First-principles data

* langasite-type Ga3O14Si2Sr3Ta: r²SCANh ε_inf 3.12
* scheelite-type O4SrW: revPBE (remark: the highest polar mode's) TO phonon frequency at Γ 774 cm^-1
* delafossite AgInO2 (R-3m), on the r2SCAN structure: HISS calculated min. direct gap 3.42 eV [experiment: smallest direct gap 3.0 eV (3-layer polytype, powder, diffuse reflectance)]
* rock salt SSr: r²SCANh calculated min. direct gap 4.01 eV [experiment: smallest direct gap 4.83 eV (NaCl type, single crystal, 2 K, direct gap at X point)]
* C15 Co2Hf: revPBE heat of formation -0.34 eV/atom [experiment: formation enthalpy -118 kJ/mol (by direct synthesis calorimetry)]
* fcc Cs: MS2 V/N 120.8 Å³ per atom [experiment: Cs (Im-3m): volume 110.45 Å³/atom (5 K, diffraction)]
* Pd2MnSn (Fm-3m): HSE06+D3 V/N 15.8 Å³ per atom [experiment: volume 16.25 Å³/atom (diffraction)]
* tetragonal NdO4V: r²SCANh (remark: without LO-TO splitting) highest optical phonon frequency at Γ 918 cm^-1 [experiment: highest zone-centre phonon 871 cm⁻¹ (Raman)]
* monoclinic CaO6Sr2W: r²SCAN+rVV10 calculated band gap 3.59 eV [experiment: band gap 3.51 eV (double perovskite, powder, optical gap quoted from earlier work)]
* H2Mg7O16Si4 (C2): BEEF-vdW calculated band gap 4.48 eV
* InTe (Fm-3m): r²SCAN TO phonon frequency at Γ 81.9 cm^-1
* cubic EuF2: AM05 isotropic shear modulus 30.7 GPa, tensile modulus (isotropic) 80.3 GPa, ν_iso 0.309, elastic stiffness coefficient c11 115 GPa, elastic stiffness coefficient c12 47.6 GPa, elastic stiffness coefficient c13 47.6 GPa [experiment: shear modulus 30.79 GPa (fluorite, single crystal, 300 K, Hill average of single-crystal constants, ultrasonic pulse), Poisson's ratio 0.294 (fluorite, 300 K, Hill average, ultrasonic pulse), C11 121.6 GPa (fluorite, single crystal, 77 K, ultrasonic), C12 43.4 GPa (fluorite, single crystal, 300 K, ultrasonic)]
* frankdicksonite (BaF2): revTPSS lattice parameter a 6.207 Å [experiment: a = 6.18 Å (CaF2 type (C1))]
* tetragonal Na3PS4 (P-42_1c): vdW-DF-cx V/N 21.2 Å³ per atom [experiment: volume 21.44 Å³/atom (300 K, diffraction)]
* CaN2Zn2 (P-3m1): BLYP lattice parameter a 3.511 Å, lattice constant c 6.156 Å [experiment: a = 3.464, c = 6.01 Å (powder X-ray diffraction)]
* antifluorite Mg2Sn (Fm-3m): BEEF-vdW isotropic shear modulus 27.7 GPa, tensile modulus (isotropic) 67.2 GPa, ν_iso 0.213, elastic stiffness coefficient c11 68.5 GPa, elastic stiffness coefficient c12 24.2 GPa, elastic stiffness coefficient c13 24.2 GPa [experiment: shear modulus 34.2 GPa (single crystal, isotropic average of measured single-crystal elastic constants), C11 82.4 GPa, C12 20.8 GPa (sound velocities)]
* Cl2NbS2 (C2/m): r²SCAN0 heat of formation -1.30 eV/atom
* 3R-CuInO2: HSE06+D3 V/N 13.4 Å³ per atom [experiment: volume 13.60 Å³/atom (diffraction)]
* chalcopyrite As2CdGe, structure relaxed with r2SCAN+rVV10: B3LYP calculated min. direct gap 0.63 eV [experiment: band gap 0.53 eV (chalcopyrite, 298 K)]
* Heusler Ru2SnTi (Fm-3m): r²SCAN+rVV10 V/N 15.1 Å³ per atom
* rhombohedral perovskite AlLaO3: r²SCAN+rVV10 isotropic shear modulus 113 GPa, tensile modulus (isotropic) 287 GPa, ν_iso 0.267, elastic stiffness coefficient c11 362 GPa, elastic stiffness coefficient c12 141 GPa, elastic stiffness coefficient c13 107 GPa [experiment: C11 337 GPa (Brillouin scattering and ultrasound), C12 151 GPa (Brillouin scattering and ultrasound), C13 93 GPa (Brillouin scattering and ultrasound)]
* AlB2-type B2Hf (P6/mmm): HSEsol bulk modulus 270 GPa [experiment: bulk modulus 210 GPa (298 K, derived from measured Young's and shear moduli; common value for TiB2, ZrB2 and B2Hf)]
* shandite Co3S2Sn2: GGA-PBEsol net spin moment 0.14 Bohr magnetons per atom [experiment: saturation moment per atom 0.1412 μB (single crystal, 50 K, saturation magnetisation from M-H loop)]
* MnO4W (P2/c): GGA-PBEsol V/N 11.1 Å³ per atom [experiment: volume 11.58 Å³/atom (diffraction)]
* fluorite CeO2: AM05 isotropic shear modulus 78.3 GPa, tensile modulus (isotropic) 206 GPa, ν_iso 0.316, elastic stiffness coefficient c11 352 GPa, elastic stiffness coefficient c12 104 GPa, elastic stiffness coefficient c13 104 GPa [experiment: shear modulus 82.7 GPa (cubic fluorite, ceramic, ultrasonic shear sound speed and XRD density), Young's modulus 200 GPa (ceramic, 297 K), Poisson's ratio 0.3 (fluorite), C11 403 GPa (fluorite, single crystal, 298 K), C12 105 GPa (fluorite, single crystal, 298 K)]
* Ca5(PO4)3F (P63/m): r²SCAN+rVV10 V/N 12.3 Å³ per atom [experiment: volume 12.55 Å³/atom (diffraction)]
* chalcopyrite CuGaSe2 (I-42d): BLYP heat of formation -0.51 eV/atom [experiment: formation enthalpy -316.6 kJ/mol]
* C15 Fe2Gd (Fd-3m): GGA-PBE V/N 16.3 Å³ per atom
* InSb-I: HSE calculated min. direct gap 0.29 eV [experiment: band gap 0.17 eV (zincblende, 300 K)]
* La2O7Zr2 pyrochlore: r²SCAN+rVV10 calculated min. direct gap 4.51 eV
* Fe12O19Sr (P6_3/mmc): LAK net spin moment 0.62 Bohr magnetons per atom [experiment: saturation moment per atom 0.644 μB (magnetoplumbite)]
* LaCuOTe (P4/nmm): HSE06, corrected for spin-orbit coupling calculated band gap 2.06 eV [experiment: band gap 2.31 eV (298 K, bulk sample)]